## Ag3PS4 (Pmn21), +1% biaxial strain in the (100) plane, other dimensions held
HISS results
theoretical band gap: 2.7 eV
expt.: unstrained Ag3PS4 (Pmn21): band gap = 2.43 eV (powder, diffuse reflectance)